Calculated properties

When KCNS (Pbcm) is measured, the volume is 20.93 Å³/atom (diffraction). Within MACE-MPA-0 (machine-learned potential), KCNS (space group Pbcm) is found to have a volume of 22.2 Å³/atom.

Within r2SCAN, Mg4Pb4Te3SSe4 (space group P1) is found to have a volume of 26.7 Å³/atom.

Within r²SCAN+SOC, LaRu2GeP (space group I4mm) is found to have a volume of 17.9 Å³/atom.

Within r2SCAN, K2HSBr (space group P21/m) is found to have a volume of 28.4 Å³/atom.